Simulation summary

B2 NiMn (space group Pm-3m), +0.8% uniaxial strain along [110] by r2SCAN-L -> calculated band gap 0.00 eV; vs experimental value: unstrained NiMn (L1_0, P4/mmm): band gap 0 eV (a metal, no gap)
SrGa2B2O7 (space group R32) by r2SCAN -> volume 14.6 Å³/atom; vs experimental value: SrGa2B2O7 (Cmcm): volume 11.67 Å³/atom (diffraction)
WC-type molybdenum mononitride, +2.4% shear strain between [11-20] and [0001] by MS0 -> calculated band gap 0.00 eV; vs experimental value: unstrained MoN (phase not stated): band gap 0 eV (a metal, no gap)
FeNiCu2 (space group I-4m2) by EAM (force field) -> shear modulus (Hill average) 51.56 GPa, Young's modulus (Hill average) 136.9 GPa, elastic constant C11 163.3 GPa, elastic constant C12 113.4 GPa, elastic constant C13 119.4 GPa, elastic constant C33 161.2 GPa
CuIn4AlTe8 (space group P-42m) by LDA (remark: without LO-TO splitting) -> top optical phonon 314 cm-1
Mg4CuGa (space group I422), -1.5% biaxial strain in the (100) plane by HSE06 (remark: doubtful) -> energy relative to the unstrained cell 0.853 meV/atom
Au3VSe4 (space group P-43m), +0.75% biaxial strain in the (110) plane by r2SCAN+rVV10 -> volume 26.6 Å³/atom
Sc3RuAg2 (space group P4/mmm) by PBEsol -> resistivity times mean free path, ρλ (in the basal plane) 12.33 10⁻¹⁶ Ω m², resistivity times mean free path, ρλ (along c) 9.419 10⁻¹⁶ Ω m², Poisson's ratio (Hill average) 0.325, longitudinal speed of sound in a polycrystal 4.876 km/s, transverse speed of sound in a polycrystal 2.482 km/s, elastic Debye temperature 315.2 K